Formula & Symmetry & expt. & Theory & Remark & Result \\
\hline
CuHgUI6 & C2 & - & HSE06 & - & calculated Eg^dir 0.35 eV \\
C6H18F4O2P2Si & P21/c & - & HSE06 & - & calculated Eg^dir 8.15 eV; calculated fundamental gap including spin–orbit effects 8.15 eV \\
BeInVF6 & P1 & - & r2SCAN+U+rVV10 & - & calculated Eg^dir 1.77 eV \\
NpNb2O8 & C2/m & - & HSE06 & - & calculated Eg^dir 3.66 eV \\
Li4PaSe4 & C2/m & - & HSE06 & - & calculated Eg^dir 2.59 eV \\
Mg2ZnBN3 & P63/mmc & - & HSE06 & - & calculated Eg^dir 2.08 eV; calculated fundamental gap including spin–orbit effects 2.06 eV \\
CsTmO2 & R-3m & - & HSE06 & 4f levels left out & calculated Eg^dir 4.12 eV \\
MnSiF6·6H2O & P-3 & - & HSE06 & - & calculated Eg^dir 5.26 eV \\
BaSmAgS3 & Cmcm & - & HSE06 & 4f levels left out & calculated Eg^dir 2.72 eV \\
KGaTe3 & P1 & - & HSE06 & - & calculated Eg^dir 2.13 eV; calculated fundamental gap including spin–orbit effects 1.90 eV; calculated minimum direct band gap with spin-orbit coupling 2.08 eV \\
MgInF3 & Pm-3m & - & HSE06 & - & calculated Eg^dir 4.07 eV; calculated fundamental gap including spin–orbit effects 3.68 eV \\
K2CuPu3O12 & C2/m & - & HSE06 & - & calculated Eg^dir 2.29 eV \\
Y2Cu2O5 & Pna21 & - & HSE06 & - & calculated Eg^dir 3.64 eV \\
Ho2UN4 & Pbam & - & HSE06 & 4f levels left out & calculated Eg^dir 2.77 eV; calculated fundamental gap including spin–orbit effects 2.10 eV; calculated minimum direct band gap with spin-orbit coupling 2.36 eV \\
C11H11F3N2O4S & P-1 & - & HSE06 & - & calculated Eg^dir 3.85 eV; calculated fundamental gap including spin–orbit effects 3.84 eV \\
Li2O2 & Immm & Li2O2 (P63/mmc): optical gap = 3.0 eV (powder, 295 K, UV/Vis diffuse reflectance) & HSE06 & - & calculated Eg^dir 4.60 eV; calculated fundamental gap including spin–orbit effects 4.08 eV \\
Tl2TiCl4F2 & C2/m & - & HSE06 & - & calculated Eg^dir 3.18 eV; calculated fundamental gap including spin–orbit effects 2.95 eV; calculated minimum direct band gap with spin-orbit coupling 3.17 eV \\
MgGeSe3 & P21/m & - & r2SCAN+rVV10 & - & calculated Eg^dir 0.88 eV \\
Li6CoOF6 & C2/m & - & r2SCAN+U & - & calculated Eg^dir 2.91 eV \\
Bi2MgF12 & P-1 & - & HSE06 & - & calculated Eg^dir 4.59 eV; calculated fundamental gap including spin–orbit effects 4.63 eV; calculated minimum direct band gap with spin-orbit coupling 4.63 eV \\
Ba2CoInO5 & P21 & - & HSE06 & - & calculated Eg^dir 3.30 eV \\
C23H14Br2O & P-1 & - & HSE06 & - & calculated Eg^dir 3.29 eV; calculated fundamental gap including spin–orbit effects 3.29 eV \\
C5H9LuN2O8 & C2221 & - & HSE06 & - & calculated Eg^dir 6.38 eV; calculated fundamental gap including spin–orbit effects 6.28 eV \\
PbNiTeO6 & P-31c & - & HSE06 & - & calculated Eg^dir 2.63 eV; calculated fundamental gap including spin–orbit effects 2.36 eV \\
Cs3Pb2F7 & I4/mmm & - & HSE06 & - & calculated Eg^dir 4.22 eV; calculated fundamental gap including spin–orbit effects 3.30 eV; calculated minimum direct band gap with spin-orbit coupling 3.30 eV \\
BaSrY4Cu2O10 & Pmc21 & - & r2SCAN+U & - & calculated Eg^dir 2.20 eV \\
CdPtBr5 & C2/c & - & r2SCAN+rVV10 & - & calculated Eg^dir 0.23 eV \\
KCoIrS3 & P21/m & - & r2SCAN & - & calculated Eg^dir 0.70 eV; calculated fundamental gap including spin–orbit effects 0.66 eV \\
C18H8N4O2 & C2/m & - & HSE06 & - & calculated Eg^dir 2.79 eV; calculated fundamental gap including spin–orbit effects 2.79 eV \\
K2FeF5·H2O & C2/c & - & r2SCAN+U & - & calculated Eg^dir 3.81 eV \\
Zr2OS3 & C2/m & - & HSE06 & - & calculated Eg^dir 2.14 eV; calculated fundamental gap including spin–orbit effects 1.95 eV \\
C14H10Cl2N4 & C2/c & - & HSE06 & - & calculated Eg^dir 3.55 eV; calculated fundamental gap including spin–orbit effects 3.49 eV \\